{"formula": "Fe₂Ba₂OS₂F₂", "sg": "I4/mmm", "xc": "hybrid DFT (HSE06)", "calculated Eg [eV]": 3.18}
{"formula": "MnZnTeO₆", "sg": "P4₂nm", "xc": "r2SCAN+U", "calculated Eg [eV]": 0.91}
{"formula": "AlFe₃Si₂", "sg": "P4/mmm", "xc": "DFT (r2SCAN)", "calculated Eg [eV]": 0.00}
{"formula": "CuAu-ordered GaAlN2", "sg": "P-4m2", "xc": "hybrid DFT (HSE06)", "calculated Eg [eV]": 4.18}
{"formula": "LuYO₄", "sg": "Cm", "xc": "DD-r2SCANH with spin-orbit coupling", "calculated Eg [eV]": 6.98}
{"formula": "CdKAs", "sg": "P4/nmm", "xc": "evGW0", "calculated Eg [eV]": 1.00}
{"formula": "In₆Se₇", "sg": "P2₁/m", "xc": "DFT (r2SCAN)", "calculated Eg [eV]": 0.19, "observed": "band gap = 0.73 eV (300 K, microtransmittance)"}
{"formula": "PbZrO4", "sg": "P2/c", "xc": "DD-r2SCANH with spin-orbit coupling", "calculated Eg [eV]": 3.81}
{"formula": "Mn₂MgSi₂", "sg": "I4/mmm", "xc": "DFT (r2SCAN)", "calculated Eg [eV]": 0.00}
{"formula": "Sc₅Sb₄Se", "sg": "Immm", "xc": "DFT (r2SCAN)", "calculated Eg [eV]": 0.00}
{"formula": "Cr₂NaK₃O₈", "sg": "C2/c", "xc": "hybrid DFT (HSE06)", "calculated Eg [eV]": 4.46}
{"formula": "ZrMgO₃", "sg": "R3̄", "xc": "evGW0", "calculated Eg [eV]": 7.34}
{"formula": "Cd₂CaSe₂S", "sg": "Cmc2₁", "xc": "an optimally tuned hybrid with spin-orbit coupling", "calculated Eg [eV]": 3.30}
{"formula": "Cu7S4", "sg": "Pnma", "xc": "hybrid DFT (HSE06)", "calculated Eg [eV]": 0.00, "observed": "Cu1.75S (alloy, orthorhombic anilite, Pnma): optical gap = 2.02 eV (direct-gap extrapolation, thermally evaporated film, Tauc plot)"}
{"formula": "HgCu₂SiSe₃S", "sg": "Cm", "xc": "DD-RSH-CAM with spin-orbit coupling", "calculated Eg [eV]": 1.40}
{"formula": "gallite (GaCuS₂)", "xc": "B3LYP", "calculated Eg [eV]": 2.18, "observed": "band gap = 2.4 eV (chalcopyrite, 300 K)"}
{"formula": "ZnTe", "sg": "F-43m", "xc": "hybrid DFT (HSE06)", "calculated Eg [eV]": 2.15, "observed": "band gap = 2.3 eV (zincblende)"}
{"formula": "WSrN₃", "sg": "P1", "xc": "hybrid DFT (HSE06)", "calculated Eg [eV]": 1.98}
{"formula": "Ag2Ga2TeSe3", "sg": "C2", "xc": "hybrid DFT (HSE06)", "calculated Eg [eV]": 1.37}
{"formula": "stannite Cu2CdSiTe4", "sg": "I-42m", "xc": "HSE06+D3", "calculated Eg [eV]": 1.42}
{"formula": "ZrOS", "sg": "P213", "xc": "r2SCANh", "calculated Eg [eV]": 3.51}
{"formula": "CCl₂F₂", "sg": "Fdd2", "xc": "hybrid DFT (HSE06)", "calculated Eg [eV]": 7.31}
{"formula": "Hg4CdSe5", "sg": "I-4m2", "xc": "hybrid DFT (HSE06)", "remark": "without spin-orbit coupling", "calculated Eg [eV]": 0.09}
{"formula": "GeSi2O6", "sg": "C2/c", "xc": "hybrid DFT (HSE06)", "calculated Eg [eV]": 6.68}